DFT results

Within DFT-PBEsol, hexagonal Co2OS (space group #187) (at 10 GPa) is found to have a volume of 9.6 Å3/atom.
Within DFT (LDA), orthorhombic Fe4Ni (space group #69) is found to have a formation enthalpy of 0.03 eV atom⁻¹.
cubic Ba2TiSnO6 (space group #225) (at 4 GPa) was studied in DFT-PBEsol (remark: without LO-TO splitting), where its highest-frequency Γ mode without LO–TO splitting equals 775 cm⁻¹.
Within DFT-PBEsol, orthorhombic titanium orthosilicate (TiSiO4) (space group #65) (in the GeSiO4 lattice) is found to have a G_Hill of 121.7 GPa, a Young's modulus (Voigt–Reuss–Hill average) of 325.6 GPa, a Hill-averaged Poisson ratio of 0.337, a speed of sound (longitudinal, polycrystalline) of 10.51 km/s and a polycrystalline shear wave velocity of 5.206 km/s.
CsCl-type SiRu (space group Pm-3m) was studied in vdW-DF-cx, where its formation enthalpy equals -0.64 eV atom⁻¹. Experiment gives SiRu (phase not stated) a formation enthalpy of -67 kJ/mol (298 K).
tetragonal CsLaNb2O7 (space group #123) was studied in MACE-MPA-0 (machine-learned potential), where its volume equals 16.3 Å3/atom. When it is measured, the volume is 15.49 Å³/atom (296 K, diffraction).
Within Tersoff (force field), germanium-III is found to have a G_Hill of 22.03 GPa, a Young's modulus (Voigt–Reuss–Hill average) of 54.14 GPa, a relative energy vs. the P63/mmc polymorph of 484.7 meV atom⁻¹, a Hill-averaged Poisson ratio of 0.229, a Vickers hardness (empirical model) of 3.327 GPa and a speed of sound (longitudinal, polycrystalline) of 3.364 km/s. Experimentally, Ge (Fd-3m) has a shear modulus of 56.4 GPa (treated as isotropic solid), a Young's modulus of 133 GPa (polycrystal, 298 K) and a longitudinal speed of sound of 5.41 km/s. Experimentally, Ge (diamond, Fd-3m) has a Poisson's ratio of 0.27 (300 K) and a Vickers hardness of 780 kgf/mm², or 7.65 GPa.
rhombohedral CsCrS2 (space group #166) was studied in MACE-MPA-0 (machine-learned potential), where its volume equals 22.9 Å3/atom.
Within DFT-r2SCAN, monoclinic InB5P6 (space group #8) is found to have a crystallographic density Dx of 3.570 g/cc, a ⟨dNN⟩ of 2.007 angstrom, a unit-cell edge length a of 17.73 angstrom, a b of 3.331 angstrom, a cell length c of 5.908 angstrom and a conventional unit cell angle β of 109.0 degrees.
monoclinic KLiH2O2 (space group #6) was studied in SevenNet-l3i5 (machine-learned potential), where its volume equals 13.3 Å3/atom.
Within DFT-PBE, half-Heusler MgAuSn (space group F-43m) (at 6 GPa) is found to have a unit-cell edge length a of 6.354 angstrom, a crystallographic density Dx of 8.803 g/cc, a ⟨dNN⟩ of 2.751 angstrom, a minimum first-shell distance around Au of 2.751 angstrom, a first-shell Au bond distance (max.) of 2.751 angstrom and a volume strain εV of -7.025 %. Experiment gives MgAuSn (filled zinc blende type, F-43m) at ambient pressure a = 6.41 Å.
Within PW91, CoPd (space group Pm-3m) is found to have a total magnetic moment per atom of 1.12 μB per atom. As measured, CoPd (phase not stated) has a saturation moment per atom of 1.16 μB.
tetragonal Ba2RuPbO6 (space group #123) was studied in SCAN, where its total magnetic moment per atom equals 0.27 μB per atom.
Li2NaCrF6 (space group Fm-3m) was studied in DFT (LDA), where its largest atomic spin magnetic moment equals 2.342 μB.
Within DFT-PBEsol, kesterite Cu2ZnSnSe4 (space group I-4) (+2% biaxial strain in the (001) plane, other dimensions held) is found to have a strain energy per atom of 7.826 meV atom⁻¹ and an avg. in-plane stress (+ = tension) of 2.667 GPa.
hexagonal YGa2 (space group #191) was studied in vdW-DF-cx, where its volume equals 20.4 Å3/atom. As measured, it has a volume of 21.10 Å³/atom (diffraction).